First-principles data

crystal	space group	case	lab value	functional	remark	result
Na2CdO2	I4/mmm	-	-	DFT-PBEsol	-	stiffness matrix element C33 172.6 GPa; stiffness matrix element C44 6.34 GPa; Hill-averaged Poisson ratio 0.328
AlB2P2As	I-4m2	+3% biaxial strain in the (100) plane, other dimensions held	-	DFT-r2SCAN	-	mean distance to the closest neighbouring atom 2.128 Å; shortest Al–X distance (X in the first shell) 2.342 Å; longest Al–X distance (X = first-shell neighbor) 2.361 Å
Li2GaBS4	I-4	-	-	DFT-PBEsol	-	harmonic mean of the directional hole effective masses 0.556 m_e; G_Hill 27.36 GPa; Hill Young's modulus E_H 70.78 GPa; stiffness matrix element C11 91.64 GPa; stiffness matrix element C12 29.87 GPa
Al3P2As	P-4m2	-	-	GFN1-xTB (tight binding)	-	volume per atom 21.5 A^3/atom
Ba3SrTa2O9	P-3m1	+2.4% biaxial strain parallel to (10-10)	unstrained Ba3SrTa2O9 (P63/mmc): volume = 16.34 Å³/atom (diffraction)	DFT-HSE06	-	volume per atom 16.1 A^3/atom
MgNiO2	Pmmm	-	-	DFT-r2SCAN	-	ΔH_f -2.09 eV atom⁻¹
LiAg2AlF6	Fm-3m	-	-	TPSS	doubtful: it includes the strain energy of another functional's geometry	ΔH_f -2.39 eV atom⁻¹
Cu2PbGe3As6	P1	-	-	BEEF-vdW	-	DOS within ~0.4 eV of E_F 0.150 states/eV per atom
Ga4NAs2Sb	I-4	-	-	PET-MAD-S 1.6 (machine-learned potential)	without LO-TO splitting	highest optical phonon frequency at Γ 504 cm-1
ordered Cd0.5Mg0.5S0.5Se0.5	P-4m2	-	-	r2SCAN+D4	-	harmonic mean of the directional hole effective masses 0.497 m_e
ordered LiInTe0.5Se1.5	C2	-	-	PBEsol+D3(BJ)	-	computed minimum vertical band gap 1.449 eV
W2MoS6	Cm	-1.2% biaxial strain parallel to (001)	-	rVV10	-	volume per atom 18.2 A^3/atom